IrPdB (Fdd2): theory against experiment

Volume
- calculated, r2SCAN: 12.39 Å³/atom
- calculated, PBE: 12.59 Å³/atom
- lab: 12.26 Å³/atom (diffraction)